Calculated properties

crystal & space group & system & observed & theory & remark & result \\
\hline
Ba$_{2}$O$_{6}$RuTa & Fm$\bar{3}$m & uniaxial strain ε = +1% along [001] & - & PBEsol & - & mass density 8.267 g/cc; mean nearest-neighbour distance 2.166 Å; shortest Ru–neighbor distance in the first coordination shell 2.027 Å; first-shell Ru bond distance (max.) 2.057 Å; average lateral strain -0.230 % \\
Nb2TiVO8 & Cm & -0.75% uniaxial strain along [001] & - & LDA & - & electronic density of states near the Fermi level (within about 0.4 eV) 0.440 states/eV per atom; spin polarisation in the vicinity of the Fermi level 45.30 %; max. atomic spin moment m$_{s}$ 1.211 Bohr magnetons; energy relative to the unstrained structure 0.417 meV per atom; uniaxial tensile stress (negative in compression) -1.371 GPa \\
AlGa$_{2}$InO$_{6}$ & R3 & (0001) biaxial strain, ε = +1.5% & - & PBE & - & computed bandgap 2.19 eV \\
O$_{6}$SW & P4mm & - & - & PBE+U & doubtful & direction-averaged hole mass m$_{h}$ (harmonic mean) 1.483 m₀ \\
antiperovskite BiNSr$_{3}$ & - & - & a = 5.207 Å (Guinier powder XRD) & PBEsol & - & lattice parameter along the a axis 5.180 Å; mass density 5.803 g/cc; mean nearest-neighbour distance 2.805 Å \\
O$_{5}$SnW & Pm & under biaxial strain of +1.5% in the (001) plane, other dimensions fixed & - & SevenNet-0 (machine-learned potential) & - & energy relative to the unstrained structure 7.902 meV per atom; average in-plane stress (tensile positive) 5.717 GPa \\
periclase (MgO) & - & under 20 GPa pressure & MgO (Fm-3m) at ambient pressure: refractive index 1.735 (at 589 nm); MgO (rocksalt, Fm-3m) at ambient pressure: electronic permittivity 2.94 & r2SCAN & - & direction-averaged optical dielectric constant 2.926; orientationally averaged refractive index in the long-wavelength limit 1.711; birefringence (n$_{e}$ − n$_{o}$) 0.000 \\
Bi$_{2}$SbTe$_{3}$ & P$\bar{3}$m1 & - & - & PET-OMat-S (machine-learned potential) & doubtful: it relaxed to a cell whose proportions differ from the given one's by over 8% & stiffness matrix element C44 34.66 GPa; Poisson's ratio (Hill) 0.304; isotropic aggregate V$_{P}$ 3.028 km s⁻¹; speed of sound (shear waves, polycrystal) 1.606 km s⁻¹; θ$_{D}$ from the mean sound velocity 168.3 K \\
Se$_{3}$SnTeZr & - & two-dimensional (2D) nanosheet & - & PET-OMAD-S (machine-learned potential) & - & lowest optical-branch frequency at the BZ center (negative for an imaginary mode) 41.03 cm-1 \\
ordered PbS$_{0.2}$Se$_{0.8}$ & I4/mmm & under biaxial strain of -2.25% in the (110) plane, other dimensions fixed & - & PBEsol & - & computed bandgap 0.00 eV \\
Cd$_{4}$SSe$_{2}$Te & P3m1 & - & - & PBEsol & doubtful & stiffness matrix element C44 11.87 GPa; Poisson's ratio (Hill) 0.394; isotropic aggregate V$_{P}$ 3.415 km s⁻¹; speed of sound (shear waves, polycrystal) 1.431 km s⁻¹; θ$_{D}$ from the mean sound velocity 157.4 K \\
wurtzite MgTe & - & - & band gap 3.49 eV (β, wurtzite, direct) & GW (G0W0@PBE) & - & computed bandgap 3.72 eV \\